Calculated properties

Compound; Symmetry; Method; Remark; Result; experiment
brannerite-type MgV2O6; -; PBEsol; -; computed smallest direct gap 2.61 eV; -
MnNb2O6; Pbcn; PBE; in its own antiferromagnetic order; magnetic moment per atom 0.00 Bohr magnetons per atom; -
hübnerite (MnWO4); -; r2SCANh; -; ΔEf -2.32 eV atom⁻¹; formation enthalpy -312.5 kcal/mol, or -2.259 eV/atom (298 K, combustion calorimetry)
Ag3CuS2; I41/amd; r2SCAN0; -; ΔEf -0.24 eV atom⁻¹; -
NiSO4; #63; LDA; -; ΔEf -1.40 eV atom⁻¹; formation enthalpy -872.9 kJ/mol (298.15 K)
alpha-BiB3O6; C2; r2SCANh; -; "isotropic shear modulus 32.5 GPa; Young's modulus (isotropic average) 81.2 GPa; orientation-averaged Poisson's ratio 0.247; single-crystal elastic constant C11 217 GPa; single-crystal elastic constant C12 68.8 GPa; single-crystal elastic constant C13 66.4 GPa"; -
AlB2-type MgB2; -; r2SCAN; -; "isotropic shear modulus 129 GPa; Young's modulus (isotropic average) 303 GPa; orientation-averaged Poisson's ratio 0.173; single-crystal elastic constant C11 450 GPa; single-crystal elastic constant C12 51.6 GPa; single-crystal elastic constant C13 34.5 GPa"; shear modulus 115.6 GPa (polycrystal, 295 K, resonant ultrasound spectroscopy), Young's modulus 385 GPa (single crystal, 60 mN load, inclusion grains in sintered sample, nanoindentation), Poisson's ratio 0.183 (ceramic, resonant ultrasound spectroscopy)
Gd(NO3)(OH)2; #4; PBE+D3; -; ΔEf -1.55 eV atom⁻¹; -